Calculated properties

Compound & Symmetry & Case & Method & Remark & Theoretical energy band gap [eV] & experiment \\
\hline
orthorhombic barium magnesium tetrafluoride (BaMgF$_{4}$) & No. 63 & - & vdW-DF2 & - & 6.78 & BaMgF4 (Cmc21): optical gap 9.5 eV (absorption onset from transmission and excitation spectra) \\
tetragonal KCuBi$_{2}$O$_{2}$Se$_{2}$ & No. 115 & cell parameters taken from AgCuBi$_{2}$O$_{2}$Se$_{2}$ & HSE06 & - & 1.59 & - \\
orthorhombic CrV$_{2}$CN$_{2}$ & No. 69 & (001)-plane biaxial strain: -1% & HSE06 & - & 0.00 & - \\
orthorhombic YTaN$_{2}$O & No. 46 & - & r2SCAN & - & 1.38 & YTaN2O (alloy, Pnma): band gap 2.1 eV (diffuse reflectance) \\
monoclinic Pt$_{3}$CoGe$_{4}$ & No. 6 & - & LDA & - & 0.00 & - \\
cubic Ba$_{2}$ZnMoO$_{6}$ & No. 225 & - & PBEsol & - & 2.17 & - \\
monoclinic BaCa$_{5}$O$_{6}$ & No. 12 & cell parameters taken from BaSr$_{5}$O$_{6}$ & optB88-vdW & - & 3.29 & - \\
tetragonal Cs$_{3}$H$_{2}$F & No. 139 & - & evGW0@r2SCAN & doubtful: differences from other cells or methods may come from unequal k-meshes, smearings or other settings & 5.23 & - \\